Calculated properties

At the DFT-HSE06 level, LaCoNiGa5 (C2/m) (remark: doubtful: it includes the strain energy of another functional's geometry) shows an E_f of -0.48 eV per atom.
According to DFT-r2SCAN, Ge2In2S5 (P-3m1) has an electron effective mass of 0.31 m_0.
At the PET-OMAD-S (machine-learned potential) level, Pt3Pd2In (No. 70) (-2% biaxial strain in the (001) plane) shows an elastic strain energy of 11.03 meV per atom and an average in-plane normal stress (+ tensile, − compressive) of -5.556 GPa.
At the rev-vdW-DF2 level, 4Hb-TaSe2 (P63/mmc) (+2.4% biaxial strain in the (10-10) plane) shows an average volume per atom of 22.6 Å³ per atom. In experiments on unstrained TaSe2 (P63/mmc), the volume is 21.75 Å³/atom (diffraction).
At the DFT-PBEsol level, Pd8Mn (No. 139) (spins ferromagnetic) shows a DOS within ~0.4 eV of EF of 1.298 states/eV per atom, a spin polarization near the Fermi level of 14.41 % and a maximum spin magnetic moment on a single atom of 3.884 Bohr magnetons.
According to rMS-RPBEl, CaFeO2 (P4/mmm) has a net spin moment of 0.87 μ_B/atom.
According to PBEsol+SOC, Ni7Sn (No. 187) (-3.6% biaxial strain in the (0001) plane) has a net spin moment of 0.25 μ_B/atom.
According to DFT-HSE06, FeAsO4 (No. 5) has a maximum spin magnetic moment on a single atom of 4.165 Bohr magnetons. In experiments on FeAsO4 (P21/c), the ordered moment is 4.01 μB (for Fe, 4.2 K, time-of-flight neutron powder diffraction).
At the DFT-PBEsol level, Ta2CoIrSi2 (P-4m2) shows a harmonic average of the effective mass of holes over crystal directions of 0.518 m_0.
At the DFT-PBEsol level, CrCoF6 (No. 148) shows a DOS within ~0.2 eV of EF of 0.735 states/eV per atom, a spin polarization near the Fermi level of -100 % and a maximum spin magnetic moment on a single atom of 2.838 Bohr magnetons.
At the PET-MAD-S 1.6 (machine-learned potential) level, Y4Rh3Pt (No. 123) shows an average volume per atom of 20.2 Å³ per atom.
At the DFT (LDA) level, BaSnF6 (No. 225) (+1.6% biaxial strain in the (111) plane, other dimensions held) shows an electron effective mass of 0.73 m_0.
At the DFT-r2SCAN level, Ba2Cu2BiAs (No. 187) shows a DOS within ~0.4 eV of EF of 0.174 states/eV per atom.
According to DFT-HSE06, TiVO4 (No. 26) has an average volume per atom of 11.0 Å³ per atom.
According to DFT-r2SCAN, Zn2ScAl3O8 (No. 8) has an electron effective mass of 0.41 m_0.
According to DFT-PBEsol, Na2PtC6N6 (No. 162) (+0.5% biaxial strain in the (0001) plane) has an average volume per atom of 17.2 Å³ per atom.